Simulation summary

Crystal, Symmetry, Case, lab value, Functional, Remark, Result
ZnLi3, Pm-3m, on the lattice of ZnAg3, -, PET-OMAD-S (machine-learned potential), without LO-TO splitting, highest zone-center phonon 408 cm-1
NaCd2GaO4, No. 121, -, -, r²SCAN+rVV10, doubtful: it relaxed to a cell whose proportions differ from the given one's by over 8%, electron effective mass 0.23 m_e
ordered GeS1.5Se0.5, No. 6, "(100) biaxial strain, ε∥ = +2%, ε⊥ = 0", -, HSE, -, calculated smallest direct gap 1.140 eV
Hf2TiTe3H6, No. 8, -, -, SCAN, doubtful: it includes the strain energy of another functional's geometry, energy of mixing from HfTeH2 and TiTeH2 in the R3m structure 8.332 meV/atom
Zn6S4SeTe, No. 156, -, -, GW (G₀W₀@HSE06), -, calculated smallest direct gap 1.683 eV
NaRbS, P42/mmc, -, NaRbS (P4/nmm): volume 27.78 Å³/atom (diffraction), PET-OMAD-S (machine-learned potential), -, volume 31.6 Å³/atom
ordered Mg0.75Zn0.25O, No. 166, -, -, r²SCAN, -, volume 9.4 Å³/atom
Y2ScRh3Ni3In3, No. 44, -, -, GGA-PBEsol, -, volume 16.6 Å³/atom
HfMoNb2Ge2, No. 107, -, -, GGA-PBEsol, doubtful: the cell is unstable against strain in DFT, elastic constant C11 164.2 GPa; elastic constant C12 201.8 GPa; elastic constant C13 132.6 GPa; elastic constant C33 325.7 GPa; elastic constant C44 39.83 GPa
Hg4Zn3Se2Te5, R3m, "+2.4% biaxial strain in the (11-20) plane, other dimensions held", -, r²SCAN, -, mean distance to the nearest neighbour 2.696 Å; shortest distance from Te to its first shell of neighbours 2.683 Å; longest distance from Te to its first shell of neighbours 2.885 Å
ordered Ba0.5Sr0.5PtAs, No. 164, -, -, MACE-MPA-0 (machine-learned potential), -, elastic constant C44 28.21 GPa; Poisson's ratio (Hill average) 0.301; longitudinal speed of sound in a polycrystal 3.657 km/s; transverse speed of sound in a polycrystal 1.950 km/s; elastic Debye temperature 221.4 K
carbon (C), No. 166, +1.2% uniaxial deformation along [0001], "unstrained C (diamond, Fd-3m): highest zone-centre phonon 1332 cm⁻¹ (single crystal, T2g, Raman)", LDA, "doubtful: the k-mesh, or the interpolation on it, may be too coarse; without LO-TO splitting", highest zone-center phonon 1614 cm-1
HfSc3Ta4Ga4, I4mm, "-4.5% uniaxial strain along [100], other dimensions held", -, SevenNet-0 (machine-learned potential), without LO-TO splitting, highest zone-center phonon 233 cm-1
V4InC2As, P-6m2, -, -, GGA-PBEsol, -, density of states within about 0.2 eV of the Fermi level 0.624 states/eV per atom; shear modulus (Hill average) 119.1 GPa; Young's modulus (Hill average) 295.3 GPa; elastic constant C11 330.7 GPa; elastic constant C12 99.70 GPa; elastic constant C13 130.8 GPa
TlAu2Sb, R-3m, -, -, PET-OMAD-S (machine-learned potential), -, shear modulus (Hill average) 8.42 GPa; Young's modulus (Hill average) 24.14 GPa; elastic constant C11 86.76 GPa; elastic constant C12 54.88 GPa; elastic constant C13 59.32 GPa; elastic constant C33 57.68 GPa
RhPt2Cd, No. 12, -, -, GGA-PBEsol, -, volume 15.3 Å³/atom